Simulation summary

* Ca2AlNbO6 (space group #14): r²SCAN electronic permittivity 4.24
* α-FeP4: RPBE formation energy -0.3 eV/atom
* CuSiO3·H2O (space group R-3): HSE06 (remark: in its own antiferromagnetic order) net magnetic moment 0.0 μB/atom
* USi3 (space group #221): SCAN spin moment of U 0.00 μB
* ErAu2 (space group #139): RPBE lattice constant a 3.758 Å, lattice constant c 9.095 Å; vs measured: a = 3.662, c = 8.92 Å (diffraction)
* KNb3O8 (space group #63): optB88-vdW (remark: without LO-TO splitting) highest zone-center phonon frequency 964 cm-1
* cubic BSb, at the r2SCAN geometry: r2SCAN0 computed band gap 1.9 eV
* gray As (space group R-3m): revPBE (remark: it relaxed far from the starting structure; from a calculation that gave no moduli) elastic constant C11 61.9 GPa, elastic constant C12 10.8 GPa, elastic constant C13 0.0 GPa, elastic constant C33 -0.1 GPa, elastic constant C44 0.2 GPa, elastic constant C66 25.5 GPa; vs measured: C11 = 130 GPa (trigonal, single crystal, 298 K), C12 = 30.3 GPa (trigonal, single crystal, 298 K), C13 = 62.3 GPa (α-As), C33 = 59.1 GPa (α-As), C44 = 22.5 GPa (trigonal, single crystal, 298 K), C66 = 50 GPa (single crystal, ultrasonic pulse echo)